DFT results

formula; symmetry; case; functional; mean atomic volume [Å^3/atom]; experiment
Al3N2P; Imm2; -; r2SCAN meta-GGA; 13; -
3C-SiC; F-43m; +1% uniaxial strain along [001]; PET-OMAD-S (machine-learned potential); 10; unstrained SiC (F-43m): volume 10.35 Å³/atom (diffraction)
A15 GeMo3; -; -; DFT (PBEsol); 15; -
BAlN2; R3m; -; PET-OMAD-S (machine-learned potential); 8; -
delta-Al3Ni2; P-3m1; at 6 GPa; PET-MAD-S 1.6 (machine-learned potential); 13; -
SiZr2; I4/mcm; -; DFT (PBEsol); 19; volume 19.39 Å³/atom (diffraction)
CuTaW2; P4mm; -; r2SCAN meta-GGA; 15; -
alpha-GeTe; R3m; -; DFT-LDA; 26; GeTe (Fm-3m): volume 26.81 Å³/atom (diffraction)
AlAsB2P2; I-4m2; uniaxial strain ε = +1.5% along [001]; DFT (PBEsol); 15; -
CsCl-type BrCs; Pm-3m; -; DFT (PBEsol); 38; -
α-Ti; -; -1.5% biaxial strain parallel to (0001); r2SCAN meta-GGA; 17; unstrained Ti (P63/mmc): volume 17.66 Å³/atom (diffraction)
In2AlAs2Sb; I-4m2; -; PET-MAD-S 1.6 (machine-learned potential); 28; -
Mg3O4Zn; Pm-3m; -; PET-OMAD-S (machine-learned potential); 9; -
β-GaN; -; -; DFT-LDA; 11; GaN (P63mc): volume 11.52 Å³/atom (diffraction)
C; Fd-3m; at 10 GPa; DFT (PBEsol); 5; C (Fd-3m) at ambient pressure: volume 5.67 Å³/atom (313 K, diffraction)
Cl4KNa3; Pm-3m; -; DFT (PBE); 26; -